A 2D sheet of ferric chloride was studied in PBE (remark: doubtful), where its hole effective mass (harmonic mean over directions) equals 4.624 m₀.
Within PBE, TaNbN (tantalum niobium nitride) [P4/nmm] is found to have an a of 3.149 Å, a c-axis lattice parameter of 8.012 Å, a ρ of 12.03 g cm⁻³ and a nearest-neighbor distance averaged over all atoms of 2.229 Å.
ordered Ge₁.₅Si₁.₅N₄ [P-6] (-2% equibiaxial strain in (0001)) was studied in PET-OMat-S (machine-learned potential), where its V/N equals 11.2 Å³/atom.
TiHfCN [P4/mmm] was studied in revPBE, where its average DOS within approximately ±0.2 eV of the Fermi level equals 0.299 states/eV per atom and its Fermi velocity averaged over the Fermi surface equals 6.616 10⁵ m/s.
In experiments on LaSO (Cmce), a = 13.215, b = 5.943, c = 5.938 Å (diffraction, on the paper's own axes). LaSO [Cmce] (+0.75% uniaxial strain along [100]) was studied in PBEsol, where its a equals 13.26 Å, its b equals 5.858 Å, its c-axis lattice parameter equals 5.854 Å, its ρ equals 5.463 g cm⁻³, its nearest-neighbor distance averaged over all atoms equals 2.284 Å and its shortest center-to-vertex distance in the La coordination polyhedron equals 2.371 Å.
Within r2SCAN, Y₂PbSnO₆ (yttrium lead tin oxide) [R32] (remark: doubtful: it includes the strain energy of another functional's geometry) is found to have an enthalpy of formation of -2.52 eV/atom.
ScAu₂FeO₄ (scandium gold iron oxide) [C2/m] (+0.5% equibiaxial strain in (001)) was studied in SevenNet-0 (machine-learned potential), where its strain-induced change in total energy equals 0.379 meV atom⁻¹ and its average in-plane stress (σxx + σyy)/2 (tensile > 0) equals 0.884 GPa.
In the lab, BN (P-6m2) shows an optical gap of 6.04 eV (deep-UV cryogenic micro-photoluminescence of the exciton). BN [P-6m2] was studied in GW (G₀W₀@PBE), where its theoretical energy gap equals 5.82 eV.
In experiments on Ba2SiO4 (Pnma), the volume is 15.84 Å³/atom (diffraction). Within r2SCAN, orthorhombic barium orthosilicate is found to have a V/N of 16.0 Å³/atom.
Co₂Ir intermetallic [I4/mmm] (external pressure of 10 GPa) was studied in PW91, where its total magnetic moment per atom equals 0.00 Bohr magnetons per atom.
A 2D sheet of PbZnSe₂ (lead zinc selenide) (ε_biax = +4.5% in plane) was studied in LDA (remark: without LO-TO splitting), where its highest optical phonon frequency at Γ equals 225 cm⁻¹.
Measurements on ZrN (Fm-3m) find a bulk modulus of 248 GPa. rocksalt zirconium nitride [Fm-3m] was studied in PBEsol, where its bulk elastic modulus equals 270 GPa.